Compound & Space group & System & expt. & Method & Remark & Result \\
\hline
Mg₂ScPd₃ & P4/mmm & uniaxial [110] strain of +3% & - & AM05 & - & DOS near E_F (about ±0.2 eV) 0.394 states/eV per atom; uniaxial stress (+ tensile, − compressive) 2.949 GPa \\
Cd₃ZnTe₃S & Pmm2 & - & - & PET-OMat-S (machine-learned potential) & without LO-TO splitting & maximum zone-center phonon frequency (no LO-TO splitting) 241 cm⁻¹ \\
BaCu2GeSe4 & I222 & - & BaCu2GeSe4 (P3121): band gap = 1.88 eV (powder) & HSE06 & - & calculated E_g^dir 1.254 eV; hole effective mass m_h* harmonically averaged over directions 0.504 m0 \\
Mg2Si & Fm-3m & -1% biaxial strain in the (111) plane & unstrained Mg2Si (Fm-3m): volume = 21.34 Å³/atom (diffraction) & N12 & - & volume per atom 19.6 Å³ per atom \\
InAl₃N₄ & P3m1 & +2.4% (0001) biaxial strain, out-of-plane dimension fixed & - & r²SCAN & - & average distance from each atom to its closest neighbor 1.929 Å; min. In–1NN distance 2.090 Å; longest In bond length in the first coordination shell 2.225 Å \\
Li₂LaBiSe₃S & Pm & - & - & r²SCAN & - & one-third of the trace of the high-frequency dielectric tensor 7.478; static refractive index n(0) averaged over directions 2.735 \\
CaRhO6I & P312 & on the lattice of BaRhO6I & - & r²SCAN & - & one-third of the trace of the high-frequency dielectric tensor 4.421; static refractive index n(0) averaged over directions 2.103 \\
Cr3WCu4Al4 & I4mm & - & - & MACE-MPA-0 (machine-learned potential) & - & volume per atom 13.1 Å³ per atom \\
CaF₂ & Fm3̄m & - & smallest direct gap = 12.1 eV (far-UV reflectance) & HSE06 & - & calculated E_g^dir 9.581 eV \\
LaRuCuB₂ & I4̄m2 & - & - & r²SCAN & - & ΔE_f -0.31 eV/atom \\
SrNiAuCd & R3m & +3% biaxial strain in the (11-20) plane & - & PBEsol & - & volume per atom 23.5 Å³ per atom \\
alpha-WC & - & uniaxial [0001] strain of +2.4% & - & LDA & - & lowest zone-center optical phonon frequency (negative if imaginary) 549.5 cm⁻¹ \\
RuIr₂Cu & P4/mmm & - & - & PBEsol & - & lowest zone-center optical phonon frequency (negative if imaginary) 114.3 cm⁻¹; ρ_ab (phonon-limited, 300 K) 8.752 μΩ-cm; c-axis resistivity due to electron-phonon scattering at 300 K 11.95 μΩ-cm; λ_e-ph 0.430; conduction-electron mean free path at 300 K 6.944 nm \\
TaIrSi₂ & Pmc2₁ & - & - & r²SCAN & - & intrinsic resistivity at 300 K 88.7 μΩ-cm \\
Sn₃VS₇Te & P3m1 & - & - & r2SCAN+D3(BJ) & - & DOS near E_F (about ±0.4 eV) 0.191 states/eV per atom; electron spin polarization in an energy window around E_F 69.89 %; maximum atom-resolved spin moment 1.491 Bohr magnetons \\
TiOsCoGa & F-43m & - & - & PBEsol & - & volume per atom 13.0 Å³ per atom \\
Cd₃Zn₂S₃Se₂ & R3m & - & - & PBEsol & without LO-TO splitting & maximum zone-center phonon frequency (no LO-TO splitting) 325 cm⁻¹ \\
SrLaO₄ & Cm & (100) in-plane biaxial strain of +1.5% & - & HSE06 & without LO-TO splitting & maximum zone-center phonon frequency (no LO-TO splitting) 1207 cm⁻¹ \\
Mg2LaZn2 & I4/mmm & -3% biaxial strain in the (110) plane & - & vdW-DF2 & - & DOS near E_F (about ±0.2 eV) 0.911 states/eV per atom; mean biaxial stress (tension positive) -2.850 GPa \\
BaBeAsH & P3m1 & - & - & MACE-MPA-0 (machine-learned potential) & - & G_H 39.48 GPa; Young's modulus (Voigt–Reuss–Hill average) 96.34 GPa; elastic constant C11 119.5 GPa; elastic constant C12 33.68 GPa; elastic constant C13 32.15 GPa; elastic constant C33 87.16 GPa \\
Lu₃CuO₆ & P1̄ & uniaxial [100] strain of +3%, laterally clamped & - & MACE-MPA-0 (machine-learned potential) & - & strain energy 7.894 meV atom⁻¹; uniaxial stress (+ tensile, − compressive) 6.622 GPa \\
Ca2Ta2O7 & P-1 & on the lattice of Ca2V2O7 & - & PBEsol & without LO-TO splitting & maximum zone-center phonon frequency (no LO-TO splitting) 926 cm⁻¹ \\
Ti₂N & P3̄m1 & fixed Hf₂N cell & - & r²SCAN & - & average distance from each atom to its closest neighbor 2.168 Å; average of the 3 shortest interatomic distances from the Ti site 2.168 Å \\
MgZnSe₂ & Pna2₁ & - & - & PBEsol & - & hole effective mass m_h* harmonically averaged over directions 0.385 m0; G_H 19.45 GPa; Young's modulus (Voigt–Reuss–Hill average) 52.22 GPa; highest Gamma-point phonon wavenumber of the calculated cell 291.7 cm⁻¹; ν (Hill average) 0.343; aggregate compressional wave velocity V_P 4.376 km/s \\
MgAu₂ZnAl & P3m1 & - & - & SevenNet-0 (machine-learned potential) & - & lowest zone-center optical phonon frequency (negative if imaginary) 45.83 cm⁻¹ \\
Ti₃SeS & Cmcm & fixed Zr₃SeS cell & - & r²SCAN & - & average distance from each atom to its closest neighbor 2.537 Å; average distance from the Ti site to its first coordination shell 2.807 Å \\
Au₂Zn₃ & P3̄m1 & - & - & PET-MAD-S 1.6 (machine-learned potential) & - & volume per atom 17.3 Å³ per atom \\
La₄Ni₂Zn₂BC & I4/mmm & - & - & HSE06 & doubtful: the cell and its end members may not have kept one structure & ΔH_mix relative to La₂NiZnC (P4/mmm) and La₂NiZnB (P4/mmm) -14.54 meV atom⁻¹ \\
SnGe₂As₃ & Cm & - & - & rVV10 & - & G_H 21.83 GPa; Young's modulus (Voigt–Reuss–Hill average) 54.28 GPa; highest Gamma-point phonon wavenumber of the calculated cell 259.8 cm⁻¹; ΔH_mix relative to GeAs (C2/m) and SnAs (C2/m) 13.49 meV atom⁻¹; ν (Hill average) 0.243 \\
Al₂TeSe₄ & I4/m & - & - & PBEsol & - & ΔE_f -0.60 eV/atom \\
AgInSiSe₄ & I4̄ & - & - & PET-OMat-S (machine-learned potential) & - & volume per atom 26.9 Å³ per atom \\
Mg2SnSiN4 & I-42m & at 8 GPa & - & r²SCAN & - & lowest zone-center optical phonon frequency (negative if imaginary) 210.2 cm⁻¹; one-third of the trace of the high-frequency dielectric tensor 4.818; static refractive index n(0) averaged over directions 2.195; n_e − n_o -0.166 \\